First-principles data

crystal, symmetry, method, remark, result, lab value
RuMo7Se16, No. 1, r2SCAN+rVV10, -, maximum on-site magnetic moment 0.57 Bohr magnetons; spontaneous magnetization 0.00 T; energy of the lowest non-ferromagnetic order relative to the ferromagnetic state -6 meV per magnetic atom, -
NiOsSb4, P2/m, r2SCAN+rVV10, the magnetic order is undecided, maximum on-site magnetic moment 0.37 Bohr magnetons; spontaneous magnetization 0.00 T; magnitude of the spin polarization at the Fermi level 0.00 %; energy of the lowest non-ferromagnetic order relative to the ferromagnetic state -2 meV per magnetic atom, -
BeCr2O4, Pnma, r2SCAN+rVV10, -, maximum on-site magnetic moment 2.43 Bohr magnetons; spontaneous magnetization 0.00 T; energy of the lowest non-ferromagnetic order relative to the ferromagnetic state -26 meV per magnetic atom, "ordered moment 2.8 μB (olivine, for Cr, Cr II site, neutron diffraction)"
GdZrP, No. 139, r²SCAN, -, maximum on-site magnetic moment 7.28 Bohr magnetons; spontaneous magnetization 0.00 T; magnitude of the spin polarization at the Fermi level 0.00 %; energy of the lowest non-ferromagnetic order relative to the ferromagnetic state -15 meV per magnetic atom, -
MnCuAl2, No. 123, r²SCAN, -, maximum on-site magnetic moment 3.05 Bohr magnetons; spontaneous magnetization 0.00 T; magnitude of the spin polarization at the Fermi level 0.00 %; energy of the lowest non-ferromagnetic order relative to the ferromagnetic state -22 meV per magnetic atom, -
BaLaO, No. 129, GGA-PBEsol, -, maximum on-site magnetic moment 0.22 Bohr magnetons; spontaneous magnetization 0.00 T; magnitude of the spin polarization at the Fermi level 0.00 %; energy of the lowest non-ferromagnetic order relative to the ferromagnetic state -6 meV per magnetic atom, -
Ba24Mn7NbO40, No. 119, r2SCAN+U, the magnetic order is undecided, maximum on-site magnetic moment 2.80 Bohr magnetons; spontaneous magnetization 0.04 T; magnitude of the spin polarization at the Fermi level 100 %; energy of the lowest non-ferromagnetic order relative to the ferromagnetic state -2 meV per magnetic atom, -
A15 V3Ge, Pm-3n, r2SCAN+rVV10, the magnetic order is undecided, maximum on-site magnetic moment 0.12 Bohr magnetons; spontaneous magnetization 0.11 T; magnitude of the spin polarization at the Fermi level 33 %; energy of the lowest non-ferromagnetic order relative to the ferromagnetic state 1 meV per magnetic atom, -
Ba3Ru2O9, No. 167, r²SCAN, -, maximum on-site magnetic moment 0.94 Bohr magnetons; spontaneous magnetization 0.23 T; magnitude of the spin polarization at the Fermi level 100 %; energy of the lowest non-ferromagnetic order relative to the ferromagnetic state 9 meV per magnetic atom, -
NiMn3O8, R-3m, r2SCAN+U+rVV10, the magnetic order is undecided, maximum on-site magnetic moment 2.68 Bohr magnetons; spontaneous magnetization 0.85 T; energy of the lowest non-ferromagnetic order relative to the ferromagnetic state 0.0 meV per magnetic atom, -
UReB3, No. 194, r²SCAN, the magnetic order is undecided, maximum on-site magnetic moment 0.53 Bohr magnetons; spontaneous magnetization 0.00 T; magnitude of the spin polarization at the Fermi level 0.00 %; energy of the lowest non-ferromagnetic order relative to the ferromagnetic state -1 meV per magnetic atom, -
Pt3Zr(SO4)4, No. 1, r²SCAN, -, maximum on-site magnetic moment 0.63 Bohr magnetons; spontaneous magnetization 0.00 T; energy of the lowest non-ferromagnetic order relative to the ferromagnetic state -1 meV per magnetic atom, -
InOsO4, P21/c, r²SCAN, -, maximum on-site magnetic moment 1.20 Bohr magnetons; spontaneous magnetization 0.00 T; energy of the lowest non-ferromagnetic order relative to the ferromagnetic state -181.5 meV per magnetic atom, -
MnFe14Ga, No. 65, r²SCAN, -, maximum on-site magnetic moment 3.19 Bohr magnetons; spontaneous magnetization 2.41 T; magnitude of the spin polarization at the Fermi level 54 %; energy of the lowest non-ferromagnetic order relative to the ferromagnetic state 10 meV per magnetic atom, -
Ag2IrO4, C2/m, r²SCAN, the magnetic order is undecided, maximum on-site magnetic moment 0.32 Bohr magnetons; spontaneous magnetization 0.11 T; magnitude of the spin polarization at the Fermi level 57 %; energy of the lowest non-ferromagnetic order relative to the ferromagnetic state 2 meV per magnetic atom, -
CaCoAsH, No. 129, r²SCAN, -, maximum on-site magnetic moment 0.94 Bohr magnetons; spontaneous magnetization 0.00 T; magnitude of the spin polarization at the Fermi level 0.00 %; energy of the lowest non-ferromagnetic order relative to the ferromagnetic state -4 meV per magnetic atom, -
BaCrF5, P212121, r2SCAN+U, -, maximum on-site magnetic moment 2.38 Bohr magnetons; spontaneous magnetization 0.00 T; energy of the lowest non-ferromagnetic order relative to the ferromagnetic state -1 meV per magnetic atom, -
Hg2NiTeO6, No. 148, r²SCAN, -, maximum on-site magnetic moment 1.66 Bohr magnetons, -
Cu4Hg8Ga3RhS16, No. 82, r²SCAN, -, maximum on-site magnetic moment 0.99 Bohr magnetons; spontaneous magnetization 0.03 T; magnitude of the spin polarization at the Fermi level 99 %; energy of the lowest non-ferromagnetic order relative to the ferromagnetic state 10 meV per magnetic atom, -
Ag8Cd15Al8ReO32, No. 1, r²SCAN, the magnetic order is undecided, maximum on-site magnetic moment 1.30 Bohr magnetons; spontaneous magnetization 0.04 T; energy of the lowest non-ferromagnetic order relative to the ferromagnetic state 0.0 meV per magnetic atom, -
Ag16Hg8FeSn7Se8S24, No. 8, r2SCAN+rVV10, the magnetic order is undecided, maximum on-site magnetic moment 3.43 Bohr magnetons; spontaneous magnetization 0.03 T; magnitude of the spin polarization at the Fermi level 77 %; energy of the lowest non-ferromagnetic order relative to the ferromagnetic state 1 meV per magnetic atom, -
Cu2FeSnSe4, No. 121, r²SCAN, -, maximum on-site magnetic moment 3.29 Bohr magnetons; spontaneous magnetization 0.00 T; energy of the lowest non-ferromagnetic order relative to the ferromagnetic state -21 meV per magnetic atom, -
HfGa26As27, No. 216, r²SCAN, -, maximum on-site magnetic moment 0.30 Bohr magnetons; spontaneous magnetization 0.01 T; magnitude of the spin polarization at the Fermi level 91 %; energy of the lowest non-ferromagnetic order relative to the ferromagnetic state 16 meV per magnetic atom, -
BaEr2NiO5, No. 71, r2SCAN+U, 4f moments left out, maximum on-site magnetic moment 1.60 Bohr magnetons; spontaneous magnetization 0.00 T; energy of the lowest non-ferromagnetic order relative to the ferromagnetic state -60 meV per magnetic atom, "ordered moment 7.9 μB (for Er, 4 K, neutron powder diffraction)"
ErFe3Ge2, P63/mmc, r²SCAN, 4f moments left out; the magnetic order is undecided, maximum on-site magnetic moment 2.79 Bohr magnetons; spontaneous magnetization 0.00 T; magnitude of the spin polarization at the Fermi level 0.00 %; energy of the lowest non-ferromagnetic order relative to the ferromagnetic state -2 meV per magnetic atom, -
Gd5Te7, C2/m, r²SCAN, the magnetic order is undecided, maximum on-site magnetic moment 7.06 Bohr magnetons; spontaneous magnetization 0.21 T; magnitude of the spin polarization at the Fermi level 4 %; energy of the lowest non-ferromagnetic order relative to the ferromagnetic state -8 meV per magnetic atom, -
FeCo2Sn2, No. 51, r²SCAN, -, maximum on-site magnetic moment 2.94 Bohr magnetons; spontaneous magnetization 0.69 T; magnitude of the spin polarization at the Fermi level 41 %; energy of the lowest non-ferromagnetic order relative to the ferromagnetic state 27 meV per magnetic atom, -
GdIr2Ga2, No. 129, r²SCAN, the magnetic order is undecided, maximum on-site magnetic moment 7.08 Bohr magnetons; spontaneous magnetization 0.00 T; magnitude of the spin polarization at the Fermi level 0.00 %; energy of the lowest non-ferromagnetic order relative to the ferromagnetic state -1 meV per magnetic atom, -
MnIn24Si11S36, P1, r2SCAN+rVV10, the magnetic order is undecided, maximum on-site magnetic moment 4.15 Bohr magnetons; spontaneous magnetization 0.03 T; energy of the lowest non-ferromagnetic order relative to the ferromagnetic state 0.0 meV per magnetic atom, -
RhN, No. 225, r²SCAN, the magnetic order is undecided, maximum on-site magnetic moment 0.09 Bohr magnetons; spontaneous magnetization 0.10 T; magnitude of the spin polarization at the Fermi level 54 %; energy of the lowest non-ferromagnetic order relative to the ferromagnetic state 0.6 meV per magnetic atom, -
VO(SeO3), No. 14, HSE, the magnetic order is undecided, maximum on-site magnetic moment 0.69 Bohr magnetons; spontaneous magnetization 0.00 T, -
InIrO4, No. 65, r²SCAN, -, maximum on-site magnetic moment 0.77 Bohr magnetons; spontaneous magnetization 0.00 T; energy of the lowest non-ferromagnetic order relative to the ferromagnetic state -35 meV per magnetic atom, -